| formula | symmetry | lab value | method | result |
|---|---|---|---|---|
| trigonal CdBrCl | P3m1, #156 | - | rev-vdW-DF2 | total magnetic moment per atom 0.0 μB/atom |
| tetragonal CaRhAlSi2 | P4/nmm, #129 | - | PBE | ΔEf -0.6 eV atom⁻¹ |
| CuBe2BS4 | Pna21 | - | HSE06 | theoretical bandgap energy 3.3 eV |
| cubic La4Pb3 | I-43d, #220 | volume = 33.81 Å³/atom (diffraction) | a learned potential, at 300 K with vibrations, on a structure that the potential relaxed and DFT didn't | vibrationally corrected equilibrium volume at 300 K (machine learning interatomic potential) 33.82 Å3/atom |